Task: estimate the PET-MAD-S 1.6 (machine-learned potential) result for Sn$_4$S$_5$Se$_3$ (Cm) (-1% biaxial strain in the (001) plane).
Answer: volume 24.5 Å³/atom

Task: estimate the DFT (PBE) result for Co3NdSi2 (Imma, #74).
Answer: volume 14.1 Å³/atom

Task: estimate the GW (G0W0@PBE) result for ScAlN$_2$ (P3m1) (+3.6% uniaxial strain along [11-20]).
Answer: calculated band gap 3.99 eV

Q: What does DFT (PBE) give for CsCl-type AgLi (Pm-3m)?
A: The volume is 16.1 Å³/atom.
Experiment gives it a volume of 15.90 Å³/atom (diffraction).

Q: What does DFT (PBEsol) give for Lu$_2$GaAlO$_6$ (C2/m)?
A: The volume is 10.8 Å³/atom.

Task: estimate the r2SCAN+rVV10 result for 3C-GeC (remark: without LO-TO splitting).
Answer: highest zone-center phonon frequency 676 cm-1

Task: estimate the rVV10 result for orthorhombic PdS$_2$.
Answer: volume 19.8 Å³/atom
When it is measured, the volume is 18.99 Å³/atom (diffraction).

Task: estimate the revTPSS result for γ-TiCu (-1.5% uniaxial strain along [110]).
Answer: density of states within about 0.2 eV of the Fermi level 0.613 states/eV per atom and mean Fermi velocity 3.862 10⁵ m/s